LDA run on Na2SrSbF [No. 123] (remark: without LO-TO splitting) finished: highest-frequency Γ mode without LO–TO splitting = 258 cm⁻¹
SevenNet-l3i5 (machine-learned potential) run on BaCaPtAl [No. 160] finished: formation enthalpy = -0.71 eV atom⁻¹
GGA-PBEsol run on CaCd5 [No. 191] finished: ρλ figure of merit for c-axis transport = 13.03 10⁻¹⁶ Ω m²
r²SCAN run on RuAsP [No. 31], ε_biax = +3% in the (001) plane finished: lattice parameter a = 3.036 Å, lattice constant b = 5.441 Å, unit-cell parameter c = 5.990 Å, ρ = 6.947 g/cm³, average nearest-neighbour interatomic distance = 2.372 Å, shortest Ru nearest-neighbour distance = 2.353 Å [measured: unstrained RuAsP (loellingite, Pnnm): density 7.41 g/cm³ (298 K)]
vdW-DF-cx run on vacancy-ordered double perovskite Rb2SnCl6 [No. 225] finished: V/N = 28.7 Å3/atom [measured: volume 28.94 Å³/atom (diffraction)]
SevenNet-0 (machine-learned potential) run on BeGeN2 [I-42d] finished: bulk modulus K = 197 GPa
TPSS run on Ti4C2PSe [No. 187] finished: N(E) within ~0.2 eV of E_F = 0.409 states/eV per atom
HSE06 run on Al2Pt [No. 140] finished: N(E) within ~0.4 eV of E_F = 0.342 states/eV per atom
PET-OMat-S (machine-learned potential) run on ordered InAs0.4Sb0.6 [No. 44] finished: lowest optical-branch frequency at the BZ center (negative for an imaginary mode) = 31.84 cm⁻¹
AM05 run on WAlS3O [No. 2] (remark: doubtful: the cell and its end members may not have kept one structure) finished: energy of mixing ΔE_mix (reference states: WAlO4 and WAlS4, both in space group P21/c) = 181.9 meV per atom
r²SCAN run on InSiCN [P3m1] finished: V/N = 12.6 Å3/atom
r²SCAN run on CoNiPd [No. 44] finished: net magnetic moment μ = 1.03 μ_B/atom